Computed values

| compound | symmetry | case | functional | remark | result | measured |
|---|---|---|---|---|---|---|
| Sb<sub>2</sub>SeTe<sub>2</sub> | R3m | - | hybrid DFT (HSE06) | - | computed VBM–CBM gap 0.65 eV | Sb2SeTe2 (alloy, R-3m): band gap 0.38 eV (4.2 K, infrared transmission) |
| MnFe<sub>4</sub>Co<sub>3</sub> | Cmm2 | - | DFT-PBE | - | magnetization M 2.10 Bohr magnetons per atom | - |
| scheelite calcium wolframate | - | - | HSE06@PBE | - | computed direct band gap 5.955 eV | - |
| PbCdSe<sub>2</sub> | Cm | - | AM05 | - | directional harmonic mean hole mass ⟨1/m<sub>h</sub>*⟩⁻¹ 0.726 m_e | - |
| ordered Hf<sub>0.75</sub>Zr<sub>0.25</sub>O<sub>2</sub> | P-4m2 | (001) in-plane biaxial strain of -3% | DFT-PBE | - | cell length a 3.499 Å; lattice constant c 10.64 Å; volumetric mass density 9.625 g/cc; nearest-neighbor distance averaged over all atoms 2.048 Å; min. O–1NN distance 2.047 Å; longest O–X distance (X = first-shell neighbor) 2.049 Å | - |
| TaWC | P3m1 | same cell size and shape as HfWC | DFT-PBEsol | - | nearest-neighbor distance averaged over all atoms 2.161 Å; mean distance d<sub>avg</sub> of the 3 nearest atoms from the Ta site 2.197 Å | - |
| ordered Ga<sub>0.5</sub>Al<sub>0.5</sub>N | Pmn2<sub>1</sub> | - | SevenNet-l3i5+D3(BJ) (machine-learned potential) | - | V/N 10.9 A^3/atom | - |
| PbGe<sub>2</sub>SiO<sub>8</sub> | C2 | under uniaxial strain of +0.5% in the [100] direction | DFT-PBE | - | V/N 16.3 A^3/atom | - |
| PbSn<sub>2</sub>C<sub>3</sub> | P3m1 | under uniaxial strain of -1% in the [0001] direction | GW (G0W0@PBE) | - | computed VBM–CBM gap 0.35 eV | - |
| NbCo<sub>6</sub>Ge<sub>4</sub>Si<sub>2</sub> | P-6m2 | - | PET-OMat-S (machine-learned potential) | without LO-TO splitting | top zone-centre optical mode 425 1/cm | - |
| HfVNi<sub>6</sub> | P-6m2 | - | DFT-PBE | - | E<sub>f</sub> -0.34 eV atom⁻¹ | - |
| AuCuO | Cmme | - | DFT-PBE | doubtful | lattice constant b 6.984 Å; mean distance d<sub>avg</sub> of the 2 nearest atoms from the Au site 2.099 Å | - |
| zirconium(IV) carbide | P-6m2 | - | r2SCAN+rVV10 | - | E<sub>f</sub> -0.31 eV atom⁻¹ | ZrC (NaCl type, Fm-3m): formation enthalpy -44 kcal/mol (298 K) |
| Ga<sub>2</sub>AlPAs<sub>2</sub> | P3m1 | (11-20) in-plane biaxial strain of +0.75% | DFT (LDA) | - | electron effective mass m* 0.06 m_e | - |
| Bi<sub>2</sub>FeAlO<sub>6</sub> | R-3 | - | DFT-PBEsol | doubtful | electron effective mass m* 3.66 m_e | - |
| Mo<sub>2</sub>Ga<sub>3</sub> | P4/m | - | DFT (r2SCAN) | - | computed VBM–CBM gap 0.00 eV | - |
| PdSeS | P2<sub>1</sub>/c | under uniaxial strain of +1% in the [001] direction | rVV10 | without LO-TO splitting | top zone-centre optical mode 400 1/cm | - |
| SnSi<sub>11</sub> | P3m1 | - | GFN1-xTB (tight binding) | - | V/N 22.7 A^3/atom | - |
| Sc<sub>2</sub>YAlSb<sub>4</sub> | Pmmm | under 5 GPa pressure | DFT-PBEsol | - | V/N 23.8 A^3/atom | - |
| NaCl-type sodium hydride | - | under uniaxial strain of -2.4% in the [001] direction | TPSS | doubtful | directional harmonic mean hole mass ⟨1/m<sub>h</sub>*⟩⁻¹ 1.516 m_e | - |
| sodium orthostannate | P-1 | under uniaxial strain of +2% in the [001] direction | PBE0@PBE | - | computed direct band gap 4.356 eV | - |
| ordered Ta<sub>0.5</sub>Nb<sub>0.5</sub>N | P-6m2 | under +1.8% shear between [1-100] and [0001] | DFT-PBEsol | - | density of states within about 0.2 eV of the Fermi energy 0.191 states/eV per atom; average Fermi velocity 4.573 10⁵ m/s; strain energy per atom 2.315 meV atom⁻¹; shear stress τ 3.971 GPa | - |
| Au | Fm-3m | - | SevenNet-0 (machine-learned potential) | - | v<sub>L</sub> (polycrystal) 2.840 km s⁻¹; S-wave velocity of the polycrystalline material 0.665 km s⁻¹; Debye temperature Θ<sub>D</sub> from the average sound velocity 86.06 K | longitudinal speed of sound 3240 m/s (293 K, hard drawn), transverse speed of sound 1.2 km/s (approximate), Debye temperature 170 K (3-layer polytype, calorimetric, Debye curve fitted where Cm = half of 3R) |
| ReMo3S5Se3 | P3m1 | +2.4% axial strain along [11-20] at fixed cross-section | rev-vdW-DF2 | - | density of states within about 0.4 eV of the Fermi energy 0.305 states/eV per atom; strain energy per atom 5.180 meV atom⁻¹; uniaxial stress (+ tensile, − compressive) 3.556 GPa | - |
| HfSi<sub>2</sub>C<sub>3</sub> | Cmc2<sub>1</sub> | - | DFT-PBEsol | - | V/N 11.7 A^3/atom | - |
| Zn<sub>2</sub>CdTe<sub>3</sub> | Cmc2<sub>1</sub> | - | PBEsol+D3(BJ) | - | electron effective mass m* 0.07 m_e | - |
| ScAl<sub>3</sub>O<sub>6</sub> | R-3 | - | DFT (r2SCAN) | doubtful: it includes the strain energy of another functional's geometry | ΔE relative to the R3 configuration 17.72 meV atom⁻¹ | - |
| InBiPBr | - | two-dimensional crystal, +2% equibiaxial in-plane strain | DFT-PBEsol | without LO-TO splitting | top zone-centre optical mode 246 1/cm | - |
| Li<sub>3</sub>Cd | Fm-3m | - | DFT-PBEsol | - | second-order elastic constant C<sub>44</sub> 21.03 GPa; Poisson's ratio (Voigt–Reuss–Hill average) 0.331 | - |
| Cu<sub>6</sub>NBr<sub>3</sub> | Fm-3m | - | PBE+D4 | - | V/N 16.9 A^3/atom | - |
| NiAs-type MoN | P63/mmc | +1.5% biaxial strain in the (11-20) plane | DFT (r2SCAN) | - | V/N 10.2 A^3/atom | unstrained MoN (P63mc): volume 10.01 Å³/atom (diffraction) |
| ordered Mg<sub>0.25</sub>Zn<sub>0.75</sub>S | Cm | - | DFT-PBE | - | V/N 20.9 A^3/atom | - |